DFT results

- triclinic MgCrVP2O8F2 (space group P-1): r²SCAN+U magnetic moment 0.0 μB/atom
- hexagonal SnHfS2 (space group P63/mmc): r²SCAN+rVV10 volume 23 Å³/atom
- tetragonal BeCd4Se5 (space group I-4): strained cells' levels (r²SCAN, without spin-orbit coupling) holes' deformation potential 1.5 eV
- (11-21) hexagonal Be2CuHf3Ge3 surface (space group P-62m): DFT-r2SCAN surface energy 1.7 J/m2
- 1T-SnSe2: vdW-DF-cx density 5.96 g/cm³, energy above competing phases -24 meV/atom [lab value: density = 6.01 g/cm³ (trigonal)]
- orthorhombic ScAuBaTe3 (space group Cmcm): DFT-HSE06 calculated least direct gap 1.19 eV
- monoclinic Re2W3Al4O21 (space group Pc): DFT-r2SCAN density 5.73 g/cm³, energy above competing phases 72 meV/atom, cohesive energy 6.19 eV/atom, states at Fermi level 0.12 per eV per atom
- (010) orthorhombic RuI3 surface (space group Pmmn): r²SCAN+rVV10 surface energy 0.1 J/m2
- Cu2WSe4 (space group I-42m), temperature: 900, bands: hse06, carriers: electrons, doping: 19: phonons at Γ and the response to a field (r²SCAN+rVV10) static permittivity, as AMSET was given it 7.6, polar phonon's effective energy 26 meV
- (11-20) trigonal Al6NdLa5O18 surface (space group P321): DFT-r2SCAN surface energy 1.6 J/m2
- beta-MnO2, gap: HSE06, wavelength: 589, thickness: 500: r²SCAN+U with independent particles and HSE06's gap spread of the onset of absorption between polarisations 0.49 eV, absorption coefficient at 589 nm 0.23 per μm, limiting solar efficiency of a film 500 nm thick 13.8 %, electronic permittivity by independent particles 7.93
- cubic OsKO3 (space group Pm-3m): DFT-r2SCAN formation energy -1.4 eV/atom
- Cd5Te4S (space group R3m): r²SCAN+rVV10 density 5.62 g/cm³, energy above competing phases 32 meV/atom, cohesive energy 2.50 eV/atom
- rhombohedral MoGa2N4 (space group R-3): G₀W₀@r²SCAN, before the exciton calculated band gap by G0W0, before the exciton 3.11 eV
- WMoB4 (space group R3m): DFT-r2SCAN bulk modulus 324 GPa
- monoclinic Al2Cs2GeTeO9 (space group P21/m): DFT-HSE06 calculated band gap 4.7 eV
- monoclinic AlInNa2Ge4 (space group Cc): r²SCAN+rVV10 volume 22 Å³/atom
- CoPTe (space group P213): DFT-HSE06 calculated band gap 1.2 eV
- (210) cubic IrScBa2O6 surface (space group Fm-3m): DFT-r2SCAN surface energy 1.4 J/m2
- triclinic Zr5YBaCs11As12 (space group P1): an independent-particle absorption spectrum (r²SCAN, shifted to HSE06's gap) photon energy at which absorption reaches 1 per μm 1.33 eV, long-wave birefringence by independent particles 0.580, spread of the onset of absorption between polarisations 0.58 eV, long-wave refractive index by independent particles 2.54, electronic permittivity by independent particles 6.48, limiting solar efficiency of a film 100 nm thick 24.6 %
- monoclinic Cs4B6Sb11 (space group C2/m): DFT-HSE06 (remark: with spin-orbit coupling) energy above competing phases 42 meV/atom
- trigonal HfSe2O6 (space group P-3): DD-RSH-CAM with spin-orbit coupling calculated excess of the least direct gap over the band gap by DD-RSH-CAM 0.54 eV
- monoclinic Zn2AuAg (space group P21): DFT-r2SCAN formation energy -0.1 eV/atom
- (103) tetragonal ZnB2Se4 surface (space group I-4): r²SCAN+rVV10 surface energy 0.6 J/m2
- In4Sn3 (space group R-3m): DFT-r2SCAN density 7.21 g/cm³, cohesive energy 2.65 eV/atom, states at Fermi level 0.48 per eV per atom
- tetragonal GeSeS (space group P42mc), carriers: holes: DFT-HSE06 (remark: or more) hole mass in HSE06, in the heaviest direction 50 mₑ
- MgSnN2 (space group Pbam): DFT-HSE06 calculated band gap 2.0 eV [lab value: MgSnN2 (alloy, Fm-3m): band gap = 2.3 eV]
- Al6WO12 (space group R-3): DFT-r2SCAN formation energy -3.0 eV/atom
- orthorhombic IrRuSi (space group Pnma): DFT-r2SCAN reflectance at 58.4 nm by TDDFT 28.9 %, reflectance at 30.4 nm by TDDFT 1.72 %, depth of absorption at 58.4 nm by TDDFT 5.5 nm, depth of absorption at 30.4 nm by TDDFT 15.9 nm
- orthorhombic ZnCdO2 (space group Pmn21): DFT-r2SCAN density 6.34 g/cm³, energy above competing phases 59 meV/atom, cohesive energy 3.44 eV/atom
- hexagonal Be2Au (space group P63/mmc): G₀W₀@r²SCAN lifetime of electrons at 2 eV by G0W0 16.5 fs, inelastic mean free path of electrons at 2 eV by G0W0 8.6 nm, inelastic mean free path of electrons at 5 eV by G0W0 2.9 nm, lifetime of holes at 2 eV by G0W0 15.6 fs, inelastic mean free path of holes at 2 eV by G0W0 10.7 nm
- tetragonal Ba2KSiO4F (space group I4/mcm): DFT-r2SCAN formation energy -3.1 eV/atom